{"formula": "SrBiAsO₆", "sg": "P312", "xc": "LAK", "mean atomic volume [Å³/atom]": 14.5}
{"formula": "rocksalt HfN", "sg": "Fm3̄m", "measured": "a = 4.512 Å (cubic, 298 K, X-ray diffraction), density 13.8 g/cm³", "xc": "r2SCAN", "lattice parameter a [Å]": 4.511, "crystal density [g/cm³]": 13.93, "⟨dNN⟩ [Å]": 2.256, "mean Hf–neighbor distance (6 nearest neighbors) [Å]": 2.256}
{"formula": "PbTe₃", "sg": "P4/mmm", "xc": "r2SCAN+SOC", "remark": "doubtful", "N(E) within ~0.2 eV of EF [states/eV per atom]": 0.451}
{"formula": "NaAg₃ZrSe₄", "sg": "P4̄3m", "case": "+2% biaxial strain in the (111) plane, other dimensions held", "xc": "r2SCAN", "softest optical mode frequency at q = 0 (negative if unstable) [cm^-1]": 36.79, "mean high-frequency relative permittivity": 5.071, "n∞ (orientational average)": 2.252}
{"formula": "Bi3SbSe2Te4", "sg": "Pm", "xc": "rVV10", "mean atomic volume [Å³/atom]": 33.6}
{"formula": "Ga₄SiGeS₂", "sg": "I4̄", "xc": "LDA", "remark": "doubtful: it includes the strain energy of another functional's geometry", "energy of mixing ΔE_mix (reference states: Ga₂GeS and Ga₂SiS, both in space group I4̄2d) [meV atom⁻¹]": 0.275}
{"formula": "MgGa₂HfO₆", "sg": "R3", "case": "+2.4% uniaxial strain along [11-20]", "xc": "r2SCANh+SOC", "computed minimum direct energy gap [eV]": 5.183}
{"formula": "BaN₂", "sg": "C2/c", "measured": "volume 18.39 Å³/atom (295 K, diffraction)", "xc": "MS1", "mean atomic volume [Å³/atom]": 18.7}
{"formula": "Hf₂Co₃Al", "sg": "Cmmm", "xc": "PBEsol", "isotropic aggregate VP [km/s]": 4.942, "transverse wave speed cT in a polycrystalline solid [km/s]": 2.598, "Debye temperature from elastic wave velocities [K]": 358.8}
{"formula": "Sc₃In₂GaN₆", "sg": "P3m1", "xc": "r2SCAN", "computed minimum direct energy gap [eV]": 1.616}
{"formula": "Pt₂PdAl", "sg": "P4/mbm", "xc": "mBEEF", "formation energy per atom [eV per atom]": -0.78}
{"formula": "alpha-AgAlO₂", "case": "at 6 GPa", "xc": "r2SCAN", "G_VRH [GPa]": 62.15, "E_VRH [GPa]": 169.1, "elastic stiffness constant C11 [GPa]": 360.7, "elastic stiffness constant C12 [GPa]": 106.0, "elastic stiffness constant C13 [GPa]": 84.47}
{"formula": "Ta₂WTi₂", "sg": "I4mm", "xc": "WC", "remark": "doubtful: it includes the strain energy of another functional's geometry", "formation energy per atom [eV per atom]": 0.06}
{"formula": "AgGaGeSe4", "sg": "I-4", "xc": "SCAN+rVV10", "formation energy per atom [eV per atom]": -0.39}
{"formula": "PtAu₄", "sg": "I4/m", "case": "+0.75% biaxial strain in the (100) plane", "xc": "EAM (force field)", "E(ε) − E(0) [meV atom⁻¹]": 0.879, "mean in-plane stress (negative in compression) [GPa]": 0.868}
{"formula": "SiSn", "sg": "Pmma", "case": "+2.4% biaxial strain in the (001) plane", "xc": "OFR2", "mean atomic volume [Å³/atom]": 27.3}
{"formula": "LaLuCu₂O₂Te₂", "sg": "P4mm", "xc": "r2SCAN", "elastic stiffness constant C13 [GPa]": 53.23, "elastic stiffness constant C33 [GPa]": 99.55, "elastic stiffness constant C44 [GPa]": 0.53, "νH": 0.418}
{"formula": "Pb₂GeSi₉", "sg": "P3m1", "xc": "HSE12", "computed energy gap [eV]": 0.00}
{"formula": "Sr2Ru2NiIrAs4", "sg": "C222", "xc": "r2SCAN", "lattice parameter a [Å]": 5.715, "unit-cell edge length b [Å]": 12.05, "lattice constant c [Å]": 5.721, "crystal density [g/cm³]": 7.824, "⟨dNN⟩ [Å]": 2.575, "shortest bond length from Ru to its first coordination sphere [Å]": 2.411}
{"formula": "TlSbF₄", "sg": "C2", "measured": "TlSbF4 (P21/c): volume 18.04 Å³/atom (diffraction)", "xc": "r2SCAN", "mean atomic volume [Å³/atom]": 19.5}
{"formula": "1T-VTe₂", "sg": "P3̄m1", "case": "-4.5% biaxial strain in the (0001) plane", "xc": "PBEsol+DMFT", "computed energy gap [eV]": 0.00}
{"formula": "K2TeBr4", "sg": "I4/mmm", "xc": "BEEF-vdW", "softest optical mode frequency at q = 0 (negative if unstable) [cm^-1]": 32.89}
{"formula": "TiRh7", "sg": "Fm-3m", "xc": "vdW-DF3-opt1", "νH": 0.256, "isotropic aggregate VP [km/s]": 6.457, "transverse wave speed cT in a polycrystalline solid [km/s]": 3.700, "Debye temperature from elastic wave velocities [K]": 510.8}
{"formula": "VRhZn", "sg": "P4/nmm", "case": "-3% biaxial strain in the (001) plane", "xc": "r2SCAN", "mean atomic volume [Å³/atom]": 13.1}
{"formula": "LaPd₂Al", "sg": "R3̄m", "xc": "TM", "formation energy per atom [eV per atom]": -0.78}
{"formula": "Ca₂AgAlTe₄", "sg": "I4̄2m", "xc": "MVS", "computed energy gap [eV]": 2.69}
{"formula": "IrC₂", "sg": "Immm", "case": "on the lattice of IrB2", "xc": "HSE06", "N(E) within ~0.4 eV of EF [states/eV per atom]": 0.340, "highest Γ-point phonon frequency of the simulation cell [cm^-1]": 1071}
{"formula": "Ti₃MoCo₂", "sg": "Fmm2", "xc": "PET-OMat-S (machine-learned potential)", "formation energy per atom [eV per atom]": -0.23}
{"formula": "Li₂InBiTe₄", "sg": "P2/m", "xc": "r2SCAN", "formation energy per atom [eV per atom]": -0.63}
{"formula": "RuAlCl₆", "sg": "R3̄m", "case": "+1% uniaxial strain along [0001]", "xc": "sX-LDA", "remark": "not the ground state", "total magnetic moment per atom [μ_B/atom]": 0.00}
{"formula": "RbSbF₆", "sg": "Fm3̄m", "xc": "r2SCAN", "mean atomic volume [Å³/atom]": 25.5}
{"formula": "Ta₂Co₃Cu", "sg": "R3̄m", "xc": "PBEsol", "bulk modulus B0 [GPa]": 258}